Computed values

CdB2ZrO6 [R-3], +2% biaxial strain in the (0001) plane, other dimensions held by HSE06@PBE => theoretical lowest direct band-gap energy E_dir 5.596 eV
B1 LiH, uniaxially strained by -1.6% along [111] by GW (G0W0 from LDA) => theoretical lowest direct band-gap energy E_dir 4.615 eV
molybdenum tungsten selenide (MoWSe4), sheet by optB86b-vdW => theoretical lowest direct band-gap energy E_dir 1.509 eV
Cu3TaAs2I2 [Cmm2], -0.75% isotropic strain within the (010) plane by DFT-HSE06 => theoretical lowest direct band-gap energy E_dir 1.433 eV
potassium copper oxide (KCu3O2) [R-3m] by WC => theoretical lowest direct band-gap energy E_dir 1.481 eV
MgCdTe2 [P-4m2] by HSE06@PBE => theoretical lowest direct band-gap energy E_dir 2.079 eV
monoclinic HfO2 [P2_1/c], external pressure of 12 GPa by WC => theoretical lowest direct band-gap energy E_dir 4.583 eV [expt.: HfO2 (monoclinic, P21/c) at ambient pressure: smallest direct gap = 5.61 eV (powder, 300 K, diffuse reflectance)]
TaSbO5 [Pm], +0.8% isotropic strain within the (100) plane by HSE06@PBE => theoretical lowest direct band-gap energy E_dir 3.779 eV
In3Al2As5 [Imm2], on the lattice of In3Al2P5 by HSEsol => theoretical lowest direct band-gap energy E_dir 1.919 eV
NaBr [Fm-3m], on the lattice of AgBr by GW (G0W0 from LDA) => theoretical lowest direct band-gap energy E_dir 6.887 eV [expt.: unstrained NaBr (rock-salt, Fm-3m): band gap = 7.5 eV (approximate)]
scandium indium nitride (Sc2InN3) [P-3m1], uniaxially strained by +1% along [0001] by DFT-HSE06 => theoretical lowest direct band-gap energy E_dir 3.291 eV
LiHS [Ama2], +4.5% shear deformation between [001] and [010] by GW (G0W0 from PBE) => theoretical lowest direct band-gap energy E_dir 5.775 eV